Calculated properties

With MEAM (force field), we obtain for Co3Fe5 [Cmm2] (at 12 GPa) a volume of 10.9 Å³ per atom.

With PBEsol, we obtain for Li2CdZnP2 [R3m] (+1% (0001) biaxial strain) a strain normal to the (0001) plane of -0.466 %.

With PBE, we obtain for FeTi2Te3Se [Cm] a net magnetic moment of 0.27 μB per atom.

Calculations on Pb2OF5 [C2/m] with PBEsol yield a formation energy of -1.83 eV per atom.

With r2SCAN, we obtain for Li2AgSn [Fm-3m] an elastic constant C44 of 44.84 GPa and a Poisson's ratio (Hill average) of 0.322.

With PBEsol, we obtain for Fe2Pt3Ni3 [P4mm] (-2% uniaxial strain along [001]) a net magnetic moment of 1.16 μB per atom.

Calculations on ordered Mg0.75Zn0.25O [I4/mmm] with rigid-ion Morse (force field) yield a volume of 9.4 Å³ per atom.

Measurements on TiN (Fm-3m) find a volume of 9.49 Å³/atom (diffraction). Calculations on TiN (titanium mononitride) with optB88-vdW yield a volume of 9.6 Å³ per atom.